Calculated properties

CdI2-type hafnium(IV) sulfide, +3% biaxial strain parallel to (0001), zero out-of-plane strain by PBE+D3(BJ) (remark: without LO-TO splitting) → highest-frequency Γ mode without LO–TO splitting 315 cm⁻¹; vs expt.: unstrained HfS2 (1T, P-3m1): highest zone-centre phonon = 340.2 cm⁻¹ (300 K, Raman scattering)
monoclinic BaNCOCl (space group P2$_1$/m) by PBE (remark: without LO-TO splitting) → highest-frequency Γ mode without LO–TO splitting 2211 cm⁻¹
beta-AgI (space group P63mc) by MACE-MPA-0+D3(BJ) (machine-learned potential) (remark: without LO-TO splitting) → highest-frequency Γ mode without LO–TO splitting 125 cm⁻¹; vs expt.: AgI (P63mc): highest zone-centre phonon = 112 cm⁻¹ (nanostructure, Raman scattering)
nitratine (NaNO3) (space group R-3c), +1.5% biaxial strain in the (0001) plane, other dimensions held by PBEsol (remark: without LO-TO splitting) → highest-frequency Γ mode without LO–TO splitting 1405 cm⁻¹; vs expt.: NaNO3 (R-3c): highest zone-centre phonon = 1384 cm⁻¹ (powder, film, micro-Raman)
rhombohedral InFeO$_3$ (space group R32) by SevenNet-0 (machine-learned potential) (remark: without LO-TO splitting) → highest-frequency Γ mode without LO–TO splitting 581 cm⁻¹
trigonal LiCuHBr (space group P3m1) by optB88-vdW (remark: without LO-TO splitting) → highest-frequency Γ mode without LO–TO splitting 908 cm⁻¹
orthorhombic NbMoN$_2$ (space group Pmm2) by MACE-MPA-0 (machine-learned potential) (remark: without LO-TO splitting) → highest-frequency Γ mode without LO–TO splitting 554 cm⁻¹
tetragonal PtH$_4$ (space group I4$_1$md), biaxially strained by +1% in the (001) plane by PET-OMAD-S (machine-learned potential) (remark: without LO-TO splitting) → highest-frequency Γ mode without LO–TO splitting 2249 cm⁻¹